First-principles data

We ran r²SCAN on PtTi3C2 (space group No. 194) and found that its ρ is 8.27 g/cm³, its energy relative to competing phases is 36 meV/atom, its crystal binding energy relative to isolated atoms is 6.79 eV per atom and its density of states at the Fermi level is 0.58 per eV per atom.
We ran r2SCAN+rVV10 on Rb2PdI4 (space group P4/mmm) and found that its volume per atom is 44.0 A^3/atom.
We ran PBE on SnZrNi2 (space group No. 225) and found that its enthalpy of formation is -0.50 eV per atom.
When the CAN-structured GaPO4 molecular sieve under 8 bar at 290 K (10% CF4/N2 mixture, pressure swing down to 0.02 bar) is calculated with VASP (PBE-TS), the working capacity is 0.107 mmol/g and the share released is 11.7 %.
When GeO (space group No. 29) is calculated with vdW-DF3-opt2, the ρ is 4.51 g/cm³ and the energy relative to competing phases is 43 meV/atom.
We ran r2SCAN with independent particles and HSE06's gap, where absorption reaches 1 per μm on 3R-CuYO2 (gap: HSE06, wavelength: 589, thickness: 500) (remark: by direct transitions alone, 0.10 eV above the indirect gap) and found that its photon energy at which the absorption coefficient reaches 1 μm⁻¹ is 4.02 eV.
When Ti3CsS6 (space group No. 162) is calculated with PBE, the ρ is 2.91 g/cm³, the energy relative to competing phases is -49 meV/atom, the crystal binding energy relative to isolated atoms is 4.94 eV per atom and the density of states at the Fermi level is 0.46 per eV per atom.
We ran PBE on IrTe (space group P63/mmc) and found that its magnetic moment is 0.00 μ_B/atom.
When CeBaO3 (space group No. 62) is calculated with HSE06, the calculated minimum direct energy gap is 4.13 eV. Experiment gives CeBaO3 (Pnma) an optical gap of 4.1 eV (at an unstated temperature, by optical absorption spectroscopy).
We ran r2SCAN+rVV10 on the (100) 3C-SiC surface (space group No. 216) (remark: may be polar) and found that its specific surface energy is 3.78 J m-2. When SiC (phase not stated) is measured, the mean surface energy is 2.8 J/m² (ceramic).
When Ce4Li2N4Se3 (space group No. 166) is calculated with HSE06, the calculated bandgap energy is 2.03 eV.
We ran r²SCAN on ThMgAc2O6 (space group No. 123) and found that its ρ is 8.58 g/cm³, its energy relative to competing phases is 122 meV/atom and its crystal binding energy relative to isolated atoms is 6.71 eV per atom.
When BaBr2·2H2O (space group No. 129) is calculated with r²SCAN, the enthalpy of formation is -1.53 eV per atom. Experiment gives BaBr2(H2O)2 (C2/c) a formation enthalpy of -1366.1 kJ/mol (298 K).
When ilmenite-type SnZnO3 is calculated with HSE06, the calculated bandgap energy is 3.40 eV. Experimentally, it has an optical gap of 3.7 eV (at an unstated temperature, by optical absorption).
When the (10-1) AlIn2TeI3 surface (space group No. 4) is calculated with HSE06, with the vacuum from r2SCAN+rVV10, the HSE06 depth of the valence band maximum below the vacuum level is 4.98 eV and the HSE06 electron affinity is 3.21 eV.
When H|Si4|H at +1.5% strain with 12×10¹² holes per cm² is calculated with Quantum ESPRESSO (PBE, charged gate), the electric-field-induced band gap shift is -29 meV, the applied gate bias is -1.22 V and the capacitance equivalent thickness is 1.75 nm.
We ran Quantum ESPRESSO (PBE, charged gate) on the H/Si4/H stack (strain +1.5%, 1.6E13 holes/cm²) and found that its electric-field-induced band gap shift is -29 meV, its applied gate bias is -1.55 V and its capacitance equivalent thickness is 1.74 nm.
We ran r2SCAN+rVV10 on SnTiF6 (space group No. 2) and found that its enthalpy of formation is -3.24 eV per atom.
When 85%-Al AlGaN with Si doping of 10^17.5/cm³ at a growth temperature of 1300 °C and a relative chemical potential Δμ(N) of −1 eV is calculated with HSE (32% exact exchange) defect energies with charge neutrality, the log10 electron carrier concentration (cm^-3) is 17.25, the log10 fixed negative charge concentration (cm⁻³) is 16.78 and the donor supersaturation Δμ is -0.135 eV.
We ran VASP (PBEsol with hybrid band edges) on Cu2O containing 10^17.1 N atoms/cm³, grown at 1100 °C and anion richness 0.62 (0 = anion-poor, 1 = anion-rich) and found that its acceptor level above the valence band maximum is 0.512 eV and its log10 of the compensating charge concentration in cm⁻³ is 19.7.
We ran r2SCAN+rVV10 on rock-salt CaPo and found that its enthalpy of formation is -1.63 eV per atom.
We ran r2SCAN+rVV10 on LaRuGe3 (space group I4mm) and found that its ρ is 7.71 g/cm³, its energy relative to competing phases is -39 meV/atom, its crystal binding energy relative to isolated atoms is 5.30 eV per atom and its density of states at the Fermi level is 0.38 per eV per atom.
We ran our DFT code (r2SCAN) on a silicon (111) surface strained by −1% with chlorine on two thirds of its sites and NC on the rest and found that its ionization potential (IP) is 6.82 eV and its electron affinity (EA) is 6.16 eV.
When Si: silicon with 2 C added and 4 Si removed, in charge state −2, structure eb6c18 is calculated with our DFT code (PBEsol), the energy relative to the initial configuration is -0.12 eV.